Computed values

* monoclinic CoPdSi2 (P21): WC density of states within about 0.2 eV of the Fermi level 0.439 states/eV per atom
* orthorhombic Fe2CoNi (Pmma), +3% biaxial strain parallel to (010), zero out-of-plane strain: DFT (PBEsol) density of states within about 0.4 eV of the Fermi level 1.088 states/eV per atom, spin polarisation near the Fermi level -46.75 %, largest spin moment on one atom 2.645 μB, energy relative to the unstrained cell 18.65 meV/atom, mean in-plane stress, positive in tension 9.509 GPa
* hexagonal boron nitride (BN) (P63/mmc), optimized from the NiAs prototype: GW (G0W0 from PBE) computed smallest direct gap 5.869 eV [experiment: BN (hexagonal (layered), P63/mmc): smallest direct gap 6.42 eV (film, 300 K, photocurrent excitation spectroscopy)]
* tetragonal ZrTaCoSi2 (I-4m2), -2% equibiaxial strain in (001): DFT (PBE) density of states within about 0.2 eV of the Fermi level 0.702 states/eV per atom, spin polarisation near the Fermi level 4.64 %, largest spin moment on one atom 1.114 μB, energy relative to the unstrained cell 10.80 meV/atom, mean in-plane stress, positive in tension -5.406 GPa
* CsCl-type CsBr (Pm-3m): DFT (PBEsol) shear modulus (Hill average) 9.48 GPa, Young's modulus (Hill average) 23.71 GPa, elastic constant C11 31.14 GPa, elastic constant C12 8.17 GPa, elastic constant C44 8.34 GPa [experiment: shear modulus 8.9 GPa (polycrystal, 293 K, Hill average computed from single-crystal elastic constants), Young's modulus 22.2 GPa (polycrystal, 300 K, Hill average computed from single-crystal elastic constants), C11 30.7 GPa (CsCl type, single crystal, 298 K), C12 8.07 GPa (CsCl type, single crystal, 298 K), C44 7.5 GPa (CsCl structure, single crystal, 298 K, adiabatic, ultrasonic)]
* MnLa2Se2Te2, two-dimensional (2D) nanosheet: vdW-DF2 net moment 0.71 μB per atom
* trigonal K3NaS2O8 (P-3m1), -1.2% equibiaxial strain in (10-10): rSCAN (remark: doubtful) hole mass (harmonic mean over directions) 5.294 m_e
* CdBr2, sheet, on the lattice of CdCl2: HSE06@PBE computed band gap 4.34 eV